Calculated properties

crystal & symmetry & system & functional & remark & result & measured \\
\hline
Ti2Fe2RhPtAl2 & P-4m2 & - & PET-OMat-S (machine-learned potential) & - & formation energy -0.8 eV per atom & - \\
potassium gold chloride (KAuCl₄) & C2/c & - & SCAN+rVV10 & - & calculated band gap 2.3 eV & - \\
C₁₂H₈AgN₅O₃ & C2 & - & GGA-PBEsol & doubtful: it includes the strain energy of another functional's geometry & formation energy 0.0 eV per atom & - \\
tungsten sulfide (WS₂) & - & freestanding sheet, strained -0.5% along both in-plane axes & r²SCAN & - & mean distance to the nearest neighbour 2.407 Å; height between the outermost atoms 3.130 Å; shortest distance from S to its first shell of neighbours 2.407 Å; longest distance from S to its first shell of neighbours 2.407 Å & - \\
Au₁₂InSn₂ intermetallic & I4/m & - & WC & - & density of states within about 0.4 eV of the Fermi level 0.268 states/eV per atom & - \\
Nd2NiO4 & I4/mmm & - & SevenNet-0 (machine-learned potential) & - & volume 14 Å³ per atom & volume 12.96 Å³/atom (diffraction) \\
calcium gold gallium germanide (Ca₂Au₄GaGe₃) & P-4m2 & - & LDA & - & density of states within about 0.2 eV of the Fermi level 0.405 states/eV per atom & - \\
Hf₆PtSn intermetallic & P-3 & - & PET-MAD-S 1.6 (machine-learned potential) & - & bulk modulus 112 GPa & - \\